BiCuP$_2$Te$_6$ (R-3)
functional: r²SCAN+rVV10
bulk modulus K: 26 GPa

IPrRh (P-3m1)
functional: r²SCAN+rVV10
bulk modulus K: 39 GPa

N$_3$TiY$_2$ (Immm)
functional: r2SCAN
G: 141 GPa
modulus of elasticity: 341 GPa

Sr-hardystonite (strontium zinc silicate), neutral Si monovacancy
functional: r2SCAN
change in total cell magnetization due to one vacancy: 0.00 μB

Fe$_2$LaO$_7$Sr$_2$ (I4/mmm)
functional: r²SCAN+U
bulk modulus K: 151 GPa

La$_{10}$Sb$_3$Te$_3$ (P-62m), (10-10) slab, slab: large
functional: RPBE
ΔE_Cl (RPBE): -2.61 eV

F$_2$NaO$_2$V (P2$_1$)
functional: r²SCAN+rVV10
net spin moment: 0.0 μB per atom

Mg8Mn3O11 (R-3m)
functional: r²SCAN+U
theoretical E$_g$: 3.3 eV

AlC$_3$Ta$_4$ (P6$_3$/mmc), compare: mixture
functional: RPBE
bandgap computed using the RPBE functional: 0.00 eV
expt.: band gap 0 eV (β, metallic, no gap)

Tb2FeCo3 (No. 166)
functional: r2SCAN
remark: 4f moments left out
maximum local magnetic moment: 2.64 μB
saturation magnetic polarisation J$_s$: 0.62 T
modulus of the electron spin polarization P(E$_F$): 57 %
energy change from FM to the most stable non-FM ordering: 51 meV per magnetic atom

nickel orthosilicate spinel, neutral O monovacancy
functional: r²SCAN+U
change in total cell magnetization due to one vacancy: 0.00 μB

OScTi (P4/nmm)
functional: r2SCAN
G: 75 GPa
modulus of elasticity: 193 GPa

CaTeO4 (Pbcn)
functional: r²SCAN+rVV10
D$_{calc}$: 4.70 g/cm3
E$_{compound}$ − E$_{competing}$ phases: -37 meV per atom
E$_{coh}$ per atom: 4.70 eV atom⁻¹

ordered Cd$_{0.25}$Zn$_{0.75}$Te (P-43m)
functional: the study of doping limits (r²SCAN+rVV10, against HSE06's band edges)
E$_C$ − E$_F$ at the n-type doping limit: 0.27 eV
p-type Fermi level limit above E$_v$: -0.52 eV
doping limit (lesser of n-type and p-type): -0.52 eV

AlAu$_2$Hf (Fm-3m)
functional: r2SCAN
D$_{calc}$: 14.02 g/cm3
E$_{compound}$ − E$_{competing}$ phases: 51 meV per atom
E$_{coh}$ per atom: 4.72 eV atom⁻¹
electronic density of states at the Fermi level N(E$_F$): 0.26 per eV per atom

lithium metaplumbate (C2/c)
functional: r2SCAN
hole self-trapping energy: 0.637 eV
depth of the in-gap state of the self-trapped hole: 1.89 eV

AgIn3As2Te2 (P-4m2), (001) surface
functional: HSE06, as a correction to r²SCAN+rVV10
ionization energy of the lowest-energy surface (HSE06): 5.06 eV
depth of the HSE06 conduction band minimum below the vacuum level: 4.50 eV

OSr$_6$Zn$_2$ (P2$_1$/c)
functional: r²SCAN+rVV10
average volume per atom: 34 Å^3/atom

Ba$_{19}$Ga$_9$N$_9$ (C2/m), (60-1) slab
functional: r²SCAN+rVV10
specific surface energy: 0.6 J m⁻²

AlCOSc (P6$_3$mc), (10-10) slab
functional: r²SCAN+rVV10
CBM depth below vacuum (semi-local functional): 2.68 eV
semi-local DFT ionization potential (IP): 4.18 eV

LaOSbSe$_2$ (P2$_1$/m)
functional: HSE06
theoretical E$_g$: 0.2 eV
expt.: LaOSbSe2 (P4/nmm): band gap 1.0 eV (powder, diffuse reflectance)

Ag$_2$CuSbTe$_4$ (I-42m), (110) slab
functional: r2SCAN
specific surface energy: 0.2 J m⁻²

AlSbO3 (R-3)
functional: r²SCAN+rVV10
D$_{calc}$: 4.70 g/cm3
E$_{compound}$ − E$_{competing}$ phases: 1 meV per atom
E$_{coh}$ per atom: 5.43 eV atom⁻¹

Pd$_5$Te$_7$ (C2/m), (101) slab
functional: r2SCAN
specific surface energy: 0.3 J m⁻²

CuMgInTe3 (C2221)
functional: r²SCAN+rVV10
average volume per atom: 31 Å^3/atom

YVO3 (Pnma)
functional: r²SCANh
remark: the magnetic order is undecided
maximum local magnetic moment: 1.52 μB
saturation magnetic polarisation J$_s$: 0.42 T
expt.: ordered moment 1.72 μB (low-temperature perovskite phase (below 75 K), single crystal, for V, neutron diffraction magnetic refinement)

chalcopyrite magnesium silicon phosphide
functional: r2SCAN
average volume per atom: 21 Å^3/atom
expt.: volume 20.65 Å³/atom (diffraction)

Fe11O12 (P-1), (010) surface
functional: r²SCAN+U+rVV10
specific surface energy: 1.0 J m⁻²

Cd$_2$Te$_3$Zn (Cc)
functional: an optimally tuned hybrid with spin-orbit coupling
theoretical E$_g$: 1.9 eV

copper germanium sulfide (Imm2), substitutional Sn on the Cu site
functional: a hydrogen-like model (on r²SCAN's band mass)
remark: a hydrogen-like estimate
donor ionisation energy E$_C$ − E$_D$ calculated with HSE06: 0.02 eV
distance of the deepest charge transition level from the closer band edge, calculated with HSE06: 0.02 eV

cubic lanthanum oxyfluoride (F-43m), (331) slab
functional: r2SCAN
specific surface energy: 0.8 J m⁻²

Ag$_{11}$CrF$_{72}$V$_{12}$ (C2/m)
functional: r2SCAN
D$_{calc}$: 3.72 g/cm3
E$_{compound}$ − E$_{competing}$ phases: 16 meV per atom
E$_{coh}$ per atom: 4.20 eV atom⁻¹